1. AgTlGeF6 [P312], -1.5% biaxial strain in the (0001) plane: DFT (r2SCAN) (remark: doubtful: two programs disagree under PBEsol) unit-cell edge length c 5.500 angstrom
2. LaLuCo2Si2 [Imma], -1.2% uniaxial strain along [100]: DFT (r2SCAN) (remark: doubtful: two programs disagree under PBEsol) unit-cell edge length c 15.12 angstrom, mean lateral strain ε_lat 0.373 %
3. SiH₃Cl [No. 36], at 4 GPa: HSE06+D3 unit-cell edge length c 7.723 angstrom, D_calc 1.751 g/cm3, average nearest-neighbor distance ⟨dNN⟩ 1.585 angstrom, ⟨dNN⟩ (Cl site, 4-fold coordination) 2.425 angstrom
4. Cs₂MgH₄ [No. 139], -0.8% uniaxial strain along [100]: hybrid DFT (HSE06) unit-cell edge length c 14.99 angstrom, D_calc 3.541 g/cm3, average nearest-neighbor distance ⟨dNN⟩ 2.312 angstrom, shortest bond length from Mg to its first coordination sphere 1.943 angstrom, maximum first-shell bond length around magnesium 2.156 angstrom, mean lateral strain ε_lat 0.180 % [expt.: unstrained Cs2MgH4 (I4/mmm): a = 4.326, c = 14.76 Å (X-ray and neutron powder diffraction at ambient conditions)]